First-principles data

When tetragonal BiAsS₄ (space group I4₁/a) is calculated with SevenNet-l3i5 (machine-learned potential), the bulk modulus B_0 is 47 GPa.

When B1 hafnium nitride is calculated with LDA, the bulk modulus B_0 is 311 GPa. In experiments on it, the bulk modulus is 306 GPa (rock salt).

We ran r²SCAN on cubic germanium telluride (space group Fm-3m) and found that its bulk modulus B_0 is 53 GPa. In experiments on GeTe (rhombohedral, R3m), the bulk modulus is 38.7 GPa (ceramic, 300 K, derived from ultrasonic sound velocities).

When rock-salt magnesium telluride (initial structure: rock salt) is calculated with r²SCAN+D3(BJ)-ATM, the bulk modulus B_0 is 52 GPa.